Computed values

1. trigonal Zr2HfO6 (space group #164): DFT (PBE) me* 0.91 m₀
2. orthorhombic PdPtSn8 (space group #21), uniaxial strain ε = -1.5% along [100]: DFT (PBE) electronic DOS in a window of about ±0.2 eV centered on the Fermi energy 0.405 states/eV per atom, strain energy per atom 1.557 meV/atom, stress along the uniaxial loading direction (positive for tension) -1.216 GPa
3. tetragonal Ta2CN (space group #129), biaxial ε∥ = +3%, (100) plane: WC electronic DOS in a window of about ±0.2 eV centered on the Fermi energy 0.379 states/eV per atom, strain energy per atom 34.85 meV/atom, average in-plane stress (tensile positive) 16.22 GPa
4. CoAgCu2 (space group Pmm2), +1.6% uniaxial strain along [001]: EAM (force field) cell volume per atom 13.4 Å³/atom
5. rutile (TiO2), uniaxial strain ε = +2% along [001]: HSEsol computed energy band gap 3.25 eV [experiment: unstrained TiO2 (rutile, P42/mnm): band gap = 3.0 eV (bulk)]
6. trigonal WMoS3Se (space group #156), biaxial ε∥ = -1.5%, (0001) plane: PBE+D3(BJ) strain energy per atom 7.096 meV/atom, average in-plane stress (tensile positive) -4.354 GPa
7. monoclinic ZrTiSe4 (space group #13): DFT (PBE) cell volume per atom 25.5 Å³/atom [experiment: ZrTiSe4 (P2/m): volume = 23.13 Å³/atom (diffraction)]
8. trigonal CoPt2Ni2Si4 (space group #156), +1% strain along [0001], no Poisson relaxation: DFT (PBE) mean nearest-neighbour (NN) spacing 2.314 Å, shortest Si–X distance (X in the first shell) 2.215 Å, distance from silicon to the furthest atom in its first coordination sphere 2.671 Å
9. orthorhombic Cs2Pb2Br3I3 (space group #65), biaxial ε∥ = +0.75%, (010) plane: DFT (PBEsol) distance from bromine to the furthest atom in its first coordination sphere 3.013 Å, perpendicular strain ε⊥ along the (010) normal -0.135 %
10. hexagonal Ni6Ge2P (space group #189), at 2 gigapascals: PET-MAD-S 1.6 (machine-learned potential) cell volume per atom 11.4 Å³/atom
11. cubic Cu2O (space group #224): revPBE cell volume per atom 13.7 Å³/atom [experiment: volume = 12.97 Å³/atom (diffraction)]
12. Pb2SbTaO6 (space group Pmm2): r2SCAN+rVV10 (remark: doubtful: it includes the strain energy of another functional's geometry) formation energy per atom -1.90 eV/atom
13. trigonal K2BaMgP2O8 (space group #164), biaxial ε∥ = -1.5%, (0001) plane: PET-OMat-S+D3(BJ) (machine-learned potential) cell volume per atom 13.0 Å³/atom
14. GeP, freestanding sheet, in-plane εxx = εyy = +1%: r2SCAN meta-GGA computed minimum vertical band gap 2.028 eV
15. tetragonal PbHfO3 (space group #99): r2SCAN meta-GGA (remark: doubtful: it includes the strain energy of another functional's geometry) formation energy per atom -2.74 eV/atom
16. monoclinic LiAsSe2 (space group #12), initial symmetry C2/m: HSE06 hybrid DFT computed energy band gap 0.29 eV [experiment: LiAsSe2 (Cc): band gap = 1.06 eV (powder)]
17. monoclinic Mg2InVO6 (space group #9): HSEsol computed energy band gap 3.54 eV
18. trigonal Sc2Ge2Te5 (space group #164), biaxial ε∥ = -0.75%, (0001) plane: HSE06 hybrid DFT computed energy band gap 0.94 eV
19. trigonal W2S3Se (space group #156): r2SCAN meta-GGA harmonic mean of the directional hole effective masses 0.708 m₀
20. orthorhombic PbGeH8 (space group #38): DFT (PBE) (remark: doubtful: it relaxed to a cell whose proportions differ from the given one's by over 8%) cell volume per atom 11.2 Å³/atom
21. C1b MnPtSb: DFT-LDA degree of spin polarisation around EF 77.98 %, maximum site-projected spin moment 3.642 Bohr magnetons [experiment: ordered moment = 4.02 μB (half-Heusler, for Mn, spin moment only, XMCD sum rules)]
22. orthorhombic AgTlSe (space group #62): AM05 (remark: doubtful) harmonic mean of the directional hole effective masses 0.558 m₀
23. MoRu2Al (space group Fm-3m), on the lattice of MoCo2Al: r2SCAN+rVV10 electronic DOS in a window of about ±0.2 eV centered on the Fermi energy 0.648 states/eV per atom, Fermi-surface average of vF 3.336 10⁵ m/s
24. hexagonal SiSn (space group #186): B3PW91 computed energy band gap 1.22 eV